Task: estimate the vdW-DF-cx result for Ga$_{3}$Sc$_{5}$ in P6$_{3}$/mcm, #193.
Answer: heat of formation -0.56 eV/atom
In the lab, it shows a formation enthalpy of -475 kJ/mol, or -0.616 eV per atom (give or take 0.021, by high-temperature direct synthesis calorimetry).

Q: What does RPBE give for PbFCl-type LaOCl?
A: The lattice parameter a is 4.166 Å and the c lattice constant is 7.211 Å.
Experiment gives it a = 4.119, c = 6.883 Å (298 K).

Task: estimate the r²SCAN+D3 result for Pb$_{4}$V$_{2}$O$_{21}$Se$_{6}$ in Fdd2, #43.
Answer: heat of formation -1.37 eV/atom

Q: What does SCAN give for diamond (C)?
A: The computed minimum direct energy gap is 6.17 eV.
In the lab, it shows a smallest direct gap of 7.3 eV (diamond, Γ25'v to Γ15c).

Task: estimate the BLYP result for Ga$_{2}$Au in Fm-3m, #225.
Answer: K$_{0}$ 44 GPa

Task: estimate the optB88-vdW result for NaSb in P2$_{1}$/c, #14.
Answer: computed minimum direct energy gap 0.59 eV
Measurements on NaSb (P21/c) find a band gap of 0.8 eV (monoclinic, approximate).

Q: What does revPBE+D3 give for gadolinium ferrite perovskite?
A: The C33 is 257 GPa, the C44 is 78.5 GPa and the C66 is 102 GPa.

Task: estimate the DFT-PBEsol result for fluorite CaF$_{2}$.
Answer: static dielectric constant 8.1
Experiment gives it a static permittivity of 6.8 (fluorite, 298 K, colourless).

Q: What does revPBE+D3 give for ZrCuCsS$_{3}$ in Cmcm, #63?
A: The cell volume per atom is 23.1 Å^3/atom.

Q: What does rVV10 give for V$_{2}$MnO$_{4}$ in Fd-3m, #227?
A: The heat of formation is -2.21 eV/atom.

Q: What does DFT-r2SCAN give for olivine Mg$_{2}$SiO$_{4}$?
A: The lattice parameter a is 10.164 Å, the b lattice parameter is 5.963 Å and the c lattice constant is 4.746 Å.
As measured, it has a = 4.756, b = 10.198, c = 5.983 Å (olivine, single crystal, 300 K, single-crystal X-ray diffraction, on the paper's own axes).

Q: What does BLYP give for B2 AgLa?
A: The C33 is 60.9 GPa, the C44 is 17.4 GPa and the C66 is 17.4 GPa.
In the lab, it shows a C44 of 20.9 GPa (270 K, elastic constant measurement).

Q: What does rVV10 give for Sc2Al in P63/mmc?
A: The lattice parameter a is 4.887 Å and the c lattice constant is 6.134 Å.
In experiments on it, a = 4.888, c = 6.166 Å (Ni2In type, powder, X-ray diffraction).

Task: estimate the DFT-r2SCAN result for LiClO$_{4}$ in Pnma, #62.
Answer: computed minimum direct energy gap 6.99 eV

Task: estimate the B3LYP result for rock salt LiH.
Answer: rigidity modulus μ of the isotropic aggregate 41.9 GPa, Young's modulus (isotropic average) 90.7 GPa, effective isotropic Poisson ratio 0.0829, C11 75.6 GPa, C12 16.6 GPa and C13 16.6 GPa
Experimentally, it has a shear modulus of 35.6 GPa (powder, ultrasonic pulse-echo), a Young's modulus of 77.6 GPa (powder, ultrasonic pulse-echo), a Poisson's ratio of 0.106 (isotropic average of measured elastic constants), a C11 of 63.6 GPa (single crystal, ultrasonic sound velocity) and a C12 of 14.8 GPa (NaCl type, single crystal, 298 K, 7Li isotope, ultrasonic).

Task: estimate the rVV10 result for bcc Cs.
Answer: net magnetization 0.00 μB/atom